At the r2SCAN level, GeSi2 (P-3m1) (+1% biaxial strain in the (0001) plane) shows a hole mass (harmonic mean over directions) of 0.211 m_e, an energy relative to the unstrained cell of 2.774 meV/atom and a mean in-plane stress, positive in tension of 2.083 GPa.
According to PBEsol, CdPbSn (Fmmm) has a formation energy of 0.05 eV/atom.
At the GFN1-xTB (tight binding) level, WMoS3Se (Cm) (ε_biax = +1.5% in the (100) plane) shows a hole mass (harmonic mean over directions) of 0.898 m_e, an energy relative to the unstrained cell of 4.920 meV/atom and a mean in-plane stress, positive in tension of 2.915 GPa.
According to SevenNet-0 (machine-learned potential), rhombohedral K2Sn2O3 (R-3m) has a lowest optical phonon at the zone centre (negative if imaginary) of -79.25 cm⁻¹.
At the GFN1-xTB (tight binding) level, rock-salt GaN (Fm-3m) (-4.5% biaxial strain in the (001) plane) shows a volume of 10.4 Å³/atom. In the lab, unstrained GaN (P63mc) shows a volume of 11.52 Å³/atom (diffraction).
According to PBEsol, LaLuY2O6 (Pm) (-2% [010] uniaxial strain) (remark: doubtful) has a hole mass (harmonic mean over directions) of 1.092 m_e.
At the PET-OMat-S (machine-learned potential) level, RuMn3Te8 (R-3) (remark: without LO-TO splitting) shows a highest zone-center phonon frequency of 302 cm-1.
According to PBEsol, CoNiF4 (P2_1/c) (-1.5% [010] uniaxial strain) has a lattice constant a of 5.610 Å, a lattice constant b of 4.572 Å, a lattice constant c of 5.619 Å, a density of 4.849 g/cm³, a mean distance to the nearest neighbour of 1.983 Å and a shortest distance from Ni to its first shell of neighbours of 1.989 Å.